r²SCAN+U+rVV10 gives KAg$_{8}$Mn$_{4}$Cl$_{24}$ (space group C2/m) (remark: the magnetic order is undecided) a largest atomic moment of 4.45 μB, a magnetisation of 0.00 T, a size of the spin polarisation at Fermi level of 0.0 % and a lead of parallel spins over the best other order of -1 meV per magnetic atom.
When KScO2 (R-3m) is measured, the density is 3.46 g/cm³ (α-NaFeO2 type, powder). DFT-HSE06 predicts that KScO$_{2}$ (space group R$\bar{3}$m) has a calculated least direct gap of 5.90 eV, a density of 3.52 g/cm³ and an energy above competing phases of -94 meV/atom.
DFT-r2SCAN predicts that In3Rh4Dy (space group P4/mmm) has a formation energy of -0.68 eV per atom.
In experiments on CsNdTa2O7 (phase not stated), the band gap is 4.4 eV (powder). DFT-r2SCAN predicts that CsNdTa2O7 (space group P4/mmm) (remark: 4f levels left out) has a calculated band gap of 2.62 eV.
r²SCAN+U with independent particles and HSE06's gap, at 589 nm gives LiCoVSiO$_{6}$ (space group C2) (gap: HSE06, wavelength: 589, thickness: 500) a refractive index at 589 nm, if that lies below the direct gap of 2.05 and a birefringence at 589 nm, if that lies below the direct gap of 0.086.
DFT-PBE predicts that V$_{3}$Ga$_{2}$ (space group P4/mbm) has a formation energy of -0.12 eV per atom.
AFQMC on cohesion (against r²SCAN+rVV10) predicts that ordered Sr$_{0.75}$Ca$_{0.25}$O (space group Cmmm) has a correction by AFQMC to the cohesive energy of -0.24 eV per atom.
In the lab, Ag2HgI4 (I-4) shows a band gap of 2.45 eV (nanostructure, diffuse reflectance). DFT-HSE06 gives Ag2HgI4 (space group I-4) a calculated least direct gap of 2.22 eV.
DFT-r2SCAN gives Tl$_{2}$BiF$_{5}$ (space group P2$_{1}$/m) an electronic permittivity by r2SCAN of 3.40.
DFT-r2SCAN predicts that CsLiNpSe$_{2}$S (space group Cmcm) has a formation energy of -1.71 eV per atom.
r²SCAN+rVV10 gives RbTl$_{2}$IBr$_{2}$ (space group P$\bar{3}$m1) a density of 5.50 g/cm³, an energy above competing phases of 23 meV/atom and a cohesive energy of 2.86 eV/atom.
r²SCAN+U predicts that Fe2V4O13 (space group C2/m) has a net magnetic moment of 0.00 μB per atom.
r²SCAN+rVV10 gives caesium hexafluoroarsenate (space group R$\bar{3}$) a net magnetic moment of 0.00 μB per atom.
DFT-r2SCAN gives KFe$_{4}$O$_{7}$ (space group P312) a net magnetic moment of 0.00 μB per atom.
DFT-r2SCAN gives ThNiAl$_{2}$Si (space group I4mm) a shear modulus of 69 GPa and a Young's modulus of 173 GPa.
DFT-r2SCAN gives MnRhSn (space group P4/nmm) a largest atomic moment of 4.06 μB, a magnetisation of 0.92 T, a size of the spin polarisation at Fermi level of 8 % and a lead of parallel spins over the best other order of 20 meV per magnetic atom.